When a two-dimensional crystal of WSSe (space group R3m, #160) (3-layer stack) is calculated with HSE06@PBE, the calculated band gap Eg is 0.75 eV. Experiment gives WSSe (R3m) an optical gap of 1.77 eV (film, 1 layer, 295 K, micro-photoluminescence peak).
When Cu at the Zn position in ordered Mg0.5Zn0.5O (space group P-4m2, #115) (1 out of 8) is calculated with revPBE, the cell spin magnetic moment is 1 μB and the maximum local spin moment is 0.566 μB.
When ordered Sn0.25Si0.75(100) surface (space group P2/m, #10) (11.4 Å thick hydrogen-passivated film) is calculated with DFT-PBEsol, the electron affinity (EA) is 4.01 eV.
When rock-salt titanium(III) nitride(001) surface (film thickness 18.8 Å) is calculated with MEAM (force field), the specific surface energy is 1.30 J/m^2.
We ran PET-MAD-S 1.6 (machine-learned potential) on KRbZrF6 (potassium rubidium zirconium fluoride) (space group P-3m1, #164) and found that its formation energy per atom is -3.70 eV atom⁻¹.
We ran rev-vdW-DF2 on a two-dimensional crystal of sudovikovite (platinum(IV) selenide) (2-layer stack) and found that its electron affinity (EA) is 4.86 eV.
We ran PET-MAD-S 1.6 (machine-learned potential) on In at the Ag position in Ag-Cu-Sn compound AgCu5Sn2 (space group Pmm2, #25) (1 out of 4) and found that its substitutional energy is 0.34 eV.
We ran DFT-HSE06 on the (11-20) surface of AgCuCl2 (space group P3m1) (7.9 Å film) and found that its electron affinity (EA) is 3.67 eV.
We ran DFT-r2SCAN on a neutral Mg-on-Na antisite defect in NaMgBO3 (space group C2/c, #15) (36-atom supercell, referenced to the pure elements) and found that its formation energy E_f is 2.81 eV.
When a neutral In-on-S antisite defect (site 1 of 2) in In4TeSeS2 (space group P3m1, #156) (32-atom supercell, referenced to the pure elements) is calculated with DFT (LDA) (remark: doubtful: it includes the strain energy of another functional's geometry), the formation energy E_f is 2.57 eV.
We ran PET-MAD-S 1.6 (machine-learned potential) on Al4PAs2Sb (space group P3m1) and found that its Voigt–Reuss–Hill shear modulus is 36.61 GPa, its E_Hill is 92.66 GPa, its elastic stiffness coefficient c11 is 116.0 GPa, its elastic stiffness coefficient c12 is 44.89 GPa, its elastic stiffness coefficient c13 is 32.02 GPa and its elastic stiffness coefficient c33 is 143.9 GPa.
We ran PBE+D3(BJ) on arsenious sulfide (space group P21/c, #14) and found that its formation energy per atom is -0.21 eV atom⁻¹. Experiment gives it a formation enthalpy of -85.8 kJ/mol (α, orpiment, 298.15 K).
When bcc indium metal(110) surface (film thickness 7.9 Å) is calculated with DFT (LDA), the specific surface energy is 0.46 J/m^2. When In (I4/mmm) is measured, the mean surface energy is 0.63 J/m² (generally measured just below the melting point).
When La4Mn3FeSi4 (space group I-42m) is calculated with DFT-PBEsol, the formation energy per atom is -0.53 eV atom⁻¹.
We ran DFT-PBEsol on Al at the Si position in Hf2CSi (space group Pmn21, #31) (1 out of 8) and found that its substitutional energy is 0.71 eV.
We ran DFT-PBE on orthorhombic nickel monogermanide (space group Pnma, #62) and found that its mean atomic volume is 13.7 A^3/atom. In experiments on it, the volume is 13.40 Å³/atom (diffraction).